Calculated properties

Within PBE, orthorhombic ZrTa2TiSi4 (space group Pmm2, orthorhombic) (ε_[010] = -1.5%, uniaxial) is found to have a calculated bandgap energy of 0.0 eV.

cubic ZrAu (space group Pm-3m, cubic) (with the lattice vectors of TiAu) was studied in PBEsol (remark: doubtful), where its density of states within about 0.2 eV of the Fermi energy equals 1.031 states/eV per atom.

Within GFN1-xTB (tight binding), rhombohedral ZrTi4N5 (space group R-3m, rhombohedral) (under biaxial strain of +1.6% in the (0001) plane) is found to have an elastic strain energy of 7.241 meV atom⁻¹ and a half-trace of the in-plane stress tensor (compression negative) of 6.760 GPa.

Within PBE, orthorhombic Zr2VRu3Si3 (space group Amm2, orthorhombic) (under biaxial strain of -1% in the (001) plane) is found to have a density of states within about 0.2 eV of the Fermi energy of 0.621 states/eV per atom, a spin polarization near the Fermi level of 10.83 % and a maximum local spin moment of 0.824 μ_B.

orthorhombic MgCo2O3 (space group Imm2, orthorhombic) was studied in PBE (remark: not the ground state), where its net magnetization equals 1.0 μB/atom.

Within MS2, Nb is found to have an average volume per atom of 18 A^3/atom. As measured, it has a volume of 18.56 Å³/atom (diffraction).

Sn3Si5Ge8 (space group Cm) (Cm order with 50% unlike pairs) was studied in GFN1-xTB (tight binding), where its lowest zone-centre optic mode frequency (negative when imaginary) equals 32.77 1/cm.

orthorhombic CrVO4 was studied in PET-OMat-S+D3(BJ) (machine-learned potential) (remark: not the ground state), where its average volume per atom equals 12 A^3/atom. When it is measured, the volume is 11.38 Å³/atom (diffraction).